DFT results

Ru2Co5Ni (P4/mmm) by DFT (PBEsol) → volume 11.1 Å3/atom
Hf₂Ti₃B₂C₃ (#8), biaxially strained by -1% in the (010) plane by DFT (PBE) → volume 11.6 Å3/atom
1T-PtSe2 (P-3m1) by DFT-LDA → volume 19.3 Å3/atom [measured: volume = 20.18 Å³/atom (diffraction)]
Zn2SSe (P3m1) by r2SCAN meta-GGA → volume 21.1 Å3/atom
ordered CdS₀.₃₇₅Te₀.₆₂₅ (#156), +2% axial strain in the [0001] direction by PET-OMat-S (machine-learned potential) → volume 32.6 Å3/atom
Sr₅Cd₄Al (#123) by SevenNet-l3i5 (machine-learned potential) → volume 33.1 Å3/atom
AlSb (F-43m), +1.6% biaxial strain in the (001) plane by MACE-MPA-0 (machine-learned potential) → volume 30.3 Å3/atom [measured: unstrained AlSb (F-43m): volume = 28.86 Å³/atom (diffraction)]
Na₄Ag₄SeSTe₂ (#107), biaxially strained by +1.2% in the (001) plane by r2SCAN meta-GGA → volume 23.4 Å3/atom
Pd2Ni2GeSi3 (Pm), -1.5% biaxial strain in the (001) plane by MACE-MPA-0 (machine-learned potential) → volume 13.6 Å3/atom
wurtzite gallium(III) phosphide by SCAN → volume 20.2 Å3/atom [measured: GaP (F-43m): volume = 20.24 Å³/atom (diffraction)]
TlGeN₂ (#194) by MACE-MPA-0 (machine-learned potential) → volume 17.0 Å3/atom
TiMoH (#38), biaxially strained by -0.8% in the (001) plane by PET-OMat-S (machine-learned potential) → volume 11.6 Å3/atom
Mn₂PI (#8) by SevenNet-0 (machine-learned potential) (remark: doubtful: it relaxed to a cell whose proportions differ from the given one's by over 8%) → volume 21.5 Å3/atom
1T-platinum ditelluride, biaxially strained by -1.5% in the (10-10) plane by r2SCAN meta-GGA → volume 25.5 Å3/atom [measured: unstrained PtTe2 (P-3m1): volume = 24.43 Å³/atom (diffraction)]
Cd3SeTe2 (P3m1), +1% uniaxial strain along [1-100] by PET-MAD-S 1.6 (machine-learned potential) → volume 33.2 Å3/atom
CoTi₂Al (#160) by DFT (PBE) → volume 15.1 Å3/atom
CdMnSe₂ (#156) by DFT-LDA → volume 25.6 Å3/atom
GeTi3O8 (P312) by DFT-LDA → volume 23.0 Å3/atom
YPbPS (#123), biaxially strained by -3% in the (001) plane by PW91 → volume 23.3 Å3/atom
TiTaNiAl₉ (#42) by PET-OMat-S (machine-learned potential) → volume 15.5 Å3/atom
MnPd (#123) by PBE+rVV10L → volume 14.5 Å3/atom [measured: volume = 14.84 Å³/atom (diffraction)]
Ga₃Al₂BN₆ (#8) by revTPSS → volume 10.2 Å3/atom
MoCu₅ (#182) by DFT (PBE) → volume 12.7 Å3/atom
L10 PtNi (P4/mmm) by SevenNet-l3i5 (machine-learned potential) → volume 13.4 Å3/atom